Calculated properties

| Formula | Space group | System | Functional | Remark | Vacuum work function [eV] | experiment |
|---|---|---|---|---|---|---|
| LaNiPtSi2 | I4mm | (100)-oriented surface, 4.2 Å thin film | PBEsol | - | 4.13 | - |
| ScZrCu2 | P4/mmm | (110) surface, 6.8 Å film | r2SCAN | - | 3.66 | - |
| ordered Zr0.5Ti0.5N | P4/mmm | (110)-oriented surface, 8.9 Å thin film | r2SCAN | - | 2.24 | - |
| orthorhombic PtSi | - | (100)-oriented surface, 11.2 Å thin film | LDA | - | 5.22 | PtSi (Pnma): work function 5.4 eV (approximate mid-value of reported values) |
| rock-salt TiN | Fm-3m | (110) surface, 9.0 Å film | PBE | - | 3.08 | TiN (Fm-3m): work function 4.7 eV |
| ordered BiSbSe0.5Te2.5 | - | arsenic-for-tellurium substitution (next to 1 Bi and 2 Sb) in a sheet, dopant: As, 10% | LDA | - | 5.40 | - |
| AgCu2 | P-3m1 | (11-20)-oriented surface, 6.7 Å thin film | PBEsol | - | 4.36 | - |
| CuSnO2 | P4mm | sheet, 2 layers | vdW-DF2 | doubtful | 5.55 | - |
| Hf5N6Zr | C2/m | (100)-oriented surface, 6.8 Å thin film | rev-vdW-DF2 | doubtful | 2.62 | - |
| Hf6Al2CN | C2/m | (110) surface, 12.7 Å film | revPBE | - | 2.71 | - |
| As2Nb | C2/m | (110)-oriented surface, 9.3 Å thin film | MS2 | - | 4.91 | - |
| HfSnS2Te2 | Pm | sheet, 1 layer | PBE+D3(BJ) | doubtful | 5.29 | - |
| PdZnAl4 | R-3m | (11-20) surface, 8.3 Å film | r2SCAN | - | 4.49 | - |
| AgGeZr | I4/mmm | (001)-oriented surface, 14.3 Å thin film | PBE | - | 3.55 | - |
| α-Fe | - | (001)-oriented surface, 14.2 Å thin film | PBE | - | 3.90 | work function 4.68 eV (bcc, single crystal, (001) face) |
| NiPt2 | P-3m1 | (0001)-oriented surface, 12.9 Å thin film | PBEsol | - | 5.54 | - |
| SiTi | - | (010) thin film, slab thickness of about 8 Å | PBEsol | - | 3.66 | - |
| HfPdSi | Pnma | (001) surface, 15.0 Å film | r2SCAN | - | 3.81 | - |
| Hf4TiC5 | C2/m | (100) surface, 9.3 Å film | PBE | - | 3.78 | - |
| Fe2C | Pnnm | (001) surface, 5.6 Å film | PBEsol | - | 4.61 | - |
| B2NP | R3m | (11-20) surface, 4.4 Å film | PBEsol | - | 5.49 | - |
| GeNiPtSi | Pmn21 | (100)-oriented surface, 7.1 Å thin film | PBE | - | 4.74 | - |
| PtSn4 | Ccce | (001) surface, 6.5 Å film | r2SCAN | - | 4.33 | PtSn4 (orthorhombic PtSn4, Ccce): work function 4.7 eV (film, (010) face, photoemission secondary electron cut-off) |
| CN2Ti3 | Cmmm | (010)-oriented surface, 19.1 Å thin film | rev-vdW-DF2 | - | 3.73 | - |
| rocksalt InN | - | (001)-oriented surface, 4.7 Å thin film | optB88-vdW | doubtful | 4.48 | - |
| PdS3Se3Ta2 | Cm | 2D sheet, thickness of 2 layers | LDA | doubtful | 5.66 | - |
| HfNbSe4 | - | sheet | PBE | - | 4.99 | - |
| Ag | R-3m | (10-11)-oriented surface, 9.8 Å thin film | PBEsol | - | 4.53 | Ag (Fm-3m): work function 4.26 eV (flagged relatively uncertain, photoemission) |
| SbScTe3 | - | zinc-for-scandium substitution in a sheet, 1 out of 4 | PBEsol | doubtful | 5.33 | - |
| Cu2Pt | I4/mmm | (100)-oriented surface, 6.9 Å thin film | PBEsol | - | 4.70 | - |
| AgMg2 | - | (001) thin film, about 10 Å thick, with zinc in place of the outermost magnesium | PBEsol | - | 3.87 | - |
| D022 Al3Ti | I4/mmm | (100)-oriented surface, 7.6 Å thin film | PBE | - | 4.35 | - |